rhombohedral InAlP2 in R3m, No. 160, under biaxial strain of +2% in the (11-20) plane / M11 / theoretical energy gap 6.6 eV [observed: In0.5Al0.5P (zincblende random alloy, F-43m): smallest direct gap = 2.6 eV (film, low-temperature optical absorption)]